r2SCAN run on tetragonal PtAuAg2 (P4mm) finished: phonon resistivity ρph perpendicular to c at T = 300 K = 3.821 uOhm cm, phonon-induced electrical resistivity in the c direction at 300 K = 4.406 uOhm cm, electron-phonon coupling strength λ = 0.211, electronic mean free path ℓ at 300 K = 25.74 nm
r2SCAN run on TiMo2Nb3C3 (R3) finished: phonon resistivity ρph perpendicular to c at T = 300 K = 36.04 uOhm cm, phonon-induced electrical resistivity in the c direction at 300 K = 32.66 uOhm cm, electron-phonon coupling strength λ = 0.374, electronic mean free path ℓ at 300 K = 5.548 nm
PBEsol run on rock-salt HfN (Fm-3m), -0.8% uniaxial strain along [111] finished: phonon resistivity ρph perpendicular to c at T = 300 K = 10.92 uOhm cm, phonon-induced electrical resistivity in the c direction at 300 K = 11.00 uOhm cm, electron-phonon coupling strength λ = 0.710, electronic mean free path ℓ at 300 K = 6.107 nm [lab value: unstrained HfN (Fm-3m): resistivity = 33 μΩ cm (295 K, handbook value); unstrained HfN (rock-salt, Fm-3m): resistivity = 33 μΩ cm (bulk, approximate)]
r2SCAN run on rhombohedral MgLaAg2 (R-3m) finished: phonon resistivity ρph perpendicular to c at T = 300 K = 22.93 uOhm cm, phonon-induced electrical resistivity in the c direction at 300 K = 53.54 uOhm cm, electron-phonon coupling strength λ = 0.564, electronic mean free path ℓ at 300 K = 4.517 nm
r2SCAN run on tetragonal Sr2Li3Al4Si (P-4m2) finished: phonon resistivity ρph perpendicular to c at T = 300 K = 35.56 uOhm cm, phonon-induced electrical resistivity in the c direction at 300 K = 153.1 uOhm cm, electron-phonon coupling strength λ = 0.694, electronic mean free path ℓ at 300 K = 3.878 nm
PBEsol run on tetragonal In2NiCu (P4/mmm), on the lattice of Mg2NiCu finished: phonon resistivity ρph perpendicular to c at T = 300 K = 6.758 uOhm cm, phonon-induced electrical resistivity in the c direction at 300 K = 6.861 uOhm cm, electron-phonon coupling strength λ = 0.272, electronic mean free path ℓ at 300 K = 19.36 nm
r2SCAN run on hexagonal Cu5Ag (P-6m2) finished: phonon resistivity ρph perpendicular to c at T = 300 K = 2.821 uOhm cm, phonon-induced electrical resistivity in the c direction at 300 K = 2.981 uOhm cm, electron-phonon coupling strength λ = 0.189, electronic mean free path ℓ at 300 K = 27.23 nm
r2SCAN run on tetragonal Zr4RhGa (I422) finished: phonon resistivity ρph perpendicular to c at T = 300 K = 136.0 uOhm cm, phonon-induced electrical resistivity in the c direction at 300 K = 38.23 uOhm cm, electron-phonon coupling strength λ = 0.604, electronic mean free path ℓ at 300 K = 2.489 nm